TaNaF6 (space group P42/mcm); PBEsol; direction-averaged hole mass mh (harmonic mean) 4.847 m₀
double perovskite WCa3O6, +2.4% uniaxial strain along [100], other dimensions held; r²SCAN; mean nearest-neighbor separation 2.059 angstrom; min. W–1NN distance 1.931 angstrom; maximum first-shell bond length around tungsten 1.948 angstrom
LiGe2P3 (space group Cm); HSE06 (remark: doubtful); calculated Eg 0.23 eV
simple cubic BiBaO3; LDA; cell volume per atom 16.1 Å^3/atom; vs experiment: BiBaO3 (C2/m): volume 16.42 Å³/atom (diffraction)
Ga2PdCaGe (space group I4mm); HSE06; cell volume per atom 19.2 Å^3/atom
Cd4Te3S (space group Pm-3m); optB88-vdW (remark: without LO-TO splitting); highest-frequency Γ mode without LO–TO splitting 135 cm^-1
ScInGe2O7 (space group C2); r²SCAN; average electron effective mass 0.38 m₀
ZnPb5Se6 (space group C2/m), +2% uniaxial strain along [001]; PBEsol (remark: doubtful); direction-averaged hole mass mh (harmonic mean) 0.233 m₀
SnNi5P (space group P4/mmm); SevenNet-l3i5 (machine-learned potential); shear modulus (VRH average) 57.18 GPa; E_VRH 155.1 GPa; stiffness matrix element C11 247.2 GPa; stiffness matrix element C12 151.3 GPa; stiffness matrix element C13 144.5 GPa; stiffness matrix element C33 242.6 GPa
Pb4Sr2I11Br (space group Pm); LDA (remark: doubtful: it includes the strain energy of another functional's geometry); ΔHf -1.31 eV per atom
Sn4Rh5CoY4 (space group Pm); PBEsol; crystal density 8.587 g/cm³; mean nearest-neighbor separation 2.756 angstrom; unit-cell edge length a 7.906 angstrom; b 4.586 angstrom; lattice constant c 7.947 angstrom; lattice angle β of the conventional cell 109.6 degrees
Ti2CoAl2 (space group R3m); EAM (force field); bulk modulus B 90 GPa
Y5LiIn4 (space group P4/mmm); r²SCAN; unit-cell edge length a 3.644 angstrom; lattice constant c 19.75 angstrom; crystal density 5.765 g/cm³; mean nearest-neighbor separation 3.233 angstrom; min. In–1NN distance 3.205 angstrom; maximum first-shell bond length around indium 4.054 angstrom
PtNi2Ti (space group P4/mmm), -1.5% biaxial strain in the (001) plane; r²SCAN (remark: doubtful: the average over energy may be far from the value at the Fermi level itself, and can even change the other way); electronic DOS in a window of about ±0.2 eV centered on the Fermi energy 0.237 states/eV per atom
CB4Cl6O (space group R3m); r2SCAN+D3(BJ); cell volume per atom 21.3 Å^3/atom; vs experiment: volume 22.69 Å³/atom (292 K, diffraction)
SrCu2O2 (space group I41/amd), +2% biaxial strain in the (100) plane; HSE06; cell volume per atom 15.2 Å^3/atom
ZrNaPO5 (space group C2/c), +3.6% biaxial strain in the (001) plane; mBJ (remark: doubtful); 193 nm extinction coefficient 1.289
Hg3Pb2S4Se (space group R3m), on the lattice of Pb2Cd3S4Se; HSE06; calculated Eg 0.62 eV
MoRe2Te6 (space group C2/m), at 4 GPa; r2SCAN+rVV10; electronic DOS in a window of about ±0.2 eV centered on the Fermi energy 0.482 states/eV per atom
Co3Mo3Nb (space group P-6m2); HSEsol; calculated Eg 0.00 eV
Mg2Si (space group Fm-3m), +1.6% uniaxial strain along [111]; optB88-vdW; cell volume per atom 21.5 Å^3/atom; vs experiment: unstrained Mg2Si (Fm-3m): volume 21.22 Å³/atom (diffraction)
half-Heusler ScAuSn (space group F-43m); OFR2; ΔHf -0.83 eV per atom
HfCa6S8 (space group Fm-3m); MACE-MPA-0 (machine-learned potential) (remark: without LO-TO splitting); highest-frequency Γ mode without LO–TO splitting 291 cm^-1
Ga4CdAs4Se (space group R3m), +3% uniaxial strain along [11-20]; CHGNet 0.3.0+D3(BJ) (machine-learned potential); ΔE vs. the undeformed cell 0.974 meV/atom; uniaxial stress (+ tensile, − compressive) 0.445 GPa
C4H8N3O4As (space group P1), at 2 GPa; r2SCAN+D3(BJ); unit-cell edge length a 4.533 angstrom; lattice constant c 6.534 angstrom; crystal density 2.261 g/cm³; mean nearest-neighbor separation 1.170 angstrom; min. As–1NN distance 1.489 angstrom; maximum first-shell bond length around arsenic 1.726 angstrom
CaC2N2S2 (space group C2/c); PET-OMAD-S (machine-learned potential); cell volume per atom 16.7 Å^3/atom; vs experiment: volume 17.37 Å³/atom (diffraction)
Pb2Sr3Ba3SbGe3 (space group C2); r²SCAN; ΔHf -0.74 eV per atom
PtRhFeV (space group Pmmm); LDA (remark: doubtful); magnetic moment per atom 0.36 μ_B/atom
Ti6Y2N (space group P-3m1), at 1.5 GPa; LDA; electronic DOS in a window of about ±0.2 eV centered on the Fermi energy 1.198 states/eV per atom
PdAl2Br4Cl2 (space group I4/mmm), on the lattice of PdTl2Br4Cl2; MVS; electronic DOS in a window of about ±0.2 eV centered on the Fermi energy 0.251 states/eV per atom
PbZn3S2Se2 (space group Pmm2); PET-MAD-S 1.6 (machine-learned potential); cell volume per atom 24.5 Å^3/atom
PtNa2S2 (space group Immm), +1.6% uniaxial strain along [010]; HSE06; calculated Eg 1.82 eV